DFT results

Crystal, Space group, Case, Method, Remark, Result, experiment
Cd4Mg2S3Se3, P-3m1, -, MACE-MPA-0 (machine-learned potential), without LO-TO splitting, top zone-centre optical mode 333 cm-1, -
bronze-phase titanium dioxide, -, -2% uniaxial strain along [010], GGA-PBE, -, atomic volume 12.1 Å³ per atom, unstrained TiO2 (P42/mnm): volume = 10.41 Å³/atom (diffraction)
CuO2, Fd-3m, -2% biaxial strain in the (001) plane, GGA-PBE, -, atomic volume 11.9 Å³ per atom, unstrained CuO2 (Fmmm): volume = 18.93 Å³/atom (diffraction)
PdPt3Ge2Si2, Pm, +1.6% uniaxial strain along [100], GGA-PBEsol, -, "near-Fermi-level density of states (DOS, window half-width ≈ 0.2 eV) 0.248 states/eV per atom; strain-induced change in total energy 1.796 meV/atom; uniaxial stress (+ tensile, − compressive) 2.425 GPa", -
PtZn, Pm-3m, -, WC, doubtful, mean Fermi velocity ⟨vF⟩ 5.505 10⁵ m/s, -
ZnCd2MgTe4, Pm, at 6 GPa, PBE0@PBE, -, calculated lowest direct bandgap 2.845 eV, -
GaInPAs, R3m, +1% biaxial strain in the (0001) plane, GGA-PBE, -, lattice parameter along the a axis 4.182 angstrom; lattice parameter c 20.18 angstrom; density ρ 4.732 g/cm3; average nearest-neighbor distance ⟨dNN⟩ 2.470 angstrom; shortest Ga–X distance (X in the first shell) 2.384 angstrom; longest Ga–X distance (X = first-shell neighbor) 2.541 angstrom, -
magnesium tin nitride, R3m, +3% biaxial strain in the (11-20) plane, PET-MAD-S 1.6 (machine-learned potential), -, strain-induced change in total energy 19.38 meV/atom; avg. in-plane stress (+ = tension) 7.184 GPa, -
AlNbTiC, P-6m2, -, rSCAN, -, calculated electronic band gap 0.00 eV, -
ZrSi6C4Ge3, R3m, -, GGA-PBE, -, formation enthalpy 0.09 eV per atom, -
ditantalum nitride, P-31m, +1.2% uniaxial strain along [0001], GGA-PBE, doubtful, strain-induced change in total energy 1.793 meV/atom, -
Ge2BiSb3Te8, Cm, -2.4% uniaxial strain along [100], HSE06@PBE, "doubtful: the k-points may have missed a band edge, or a crossing of bands", calculated electronic band gap 0.35 eV, -
AlGa2InO6, R3, -, SevenNet-0 (machine-learned potential), -, atomic volume 10.5 Å³ per atom, -
ZrSSe, -, sheet, optB88-vdW, -, harmonic mean of the directional hole effective masses 0.209 m_e, -
H2ZnO2, -, freestanding sheet, GGA-PBEsol, without LO-TO splitting, top zone-centre optical mode 3782 cm-1, -
berthierite (FeSb2S4), Pnma, -0.8% uniaxial strain along [100], r²SCAN, doubtful, "strain-induced change in total energy 0.263 meV/atom; uniaxial stress (+ tensile, − compressive) -0.509 GPa", -
L12 ZnPt3, -, -, DFT-LDA, -, density ρ 18.84 g/cm3; average nearest-neighbor distance ⟨dNN⟩ 2.727 angstrom; lattice parameter along the a axis 3.856 angstrom; average of the 12 shortest interatomic distances from the Zn site 2.727 angstrom, "a = 3.89 Å (L1_2, stable below about 800 C)"
cadmium bromide, -, freestanding sheet, GGA-PBEsol, -, average nearest-neighbor distance ⟨dNN⟩ 2.773 angstrom; thickness between the outermost atoms 3.124 angstrom; lattice parameter along the a axis 3.968 angstrom; average of the 3 shortest interatomic distances from the Br site 2.773 angstrom, -
Cu3Pt3Si2, Pmmm, -, GGA-PBE, -, density ρ 12.74 g/cm3; average nearest-neighbor distance ⟨dNN⟩ 2.598 angstrom; lattice parameter along the a axis 3.801 angstrom; cell length b 3.981 angstrom; lattice parameter c 7.167 angstrom; average of the 12 shortest interatomic distances from the Cu site 2.677 angstrom, -
Mg2SSe, Cm, -, GGA-PBEsol, -, formation enthalpy -1.31 eV per atom, -
GaInSc3N5, Cm, +1.2% biaxial strain in the (001) plane, GGA-PBEsol, -, calculated electronic band gap 0.96 eV, -
PtZnAs2, R3m, -, MACE-MPA-0 (machine-learned potential), -, C11 74.49 GPa; C12 64.78 GPa; C13 48.31 GPa; C33 78.97 GPa; C44 -4.26 GPa, -
diamond cubic silicon, Fd-3m, at 3 GPa, GGA-PBE, -, Poisson's ratio (Voigt–Reuss–Hill average) 0.240; longitudinal sound speed in the polycrystalline material 8.903 km s⁻¹; transverse elastic wave velocity in the polycrystal 5.205 km s⁻¹; elastic Debye temperature θD 635.1 K, "Si (Fd-3m) at ambient pressure: longitudinal speed of sound = 8.95 km/s (298 K, isotropic average from elastic moduli), transverse speed of sound = 5.84 km/s (approximate, anisotropic); Si (cubic, Fd-3m) at ambient pressure: Poisson's ratio = 0.28; Si (diamond, Fd-3m) at ambient pressure: Debye temperature = 645 K (300 K)"
MnThSe3, Cmcm, -, DFT-LDA, not the ground state; doubtful: it includes the strain energy of another functional's geometry, formation enthalpy -1.08 eV per atom, -